C6H18FeHgN4Sb2Se5 (P-1): calculated and measured properties

Volume: calculated: r2SCAN+rVV10 12.38 Å³/atom | expt.: 12.63 Å³/atom (296 K, diffraction)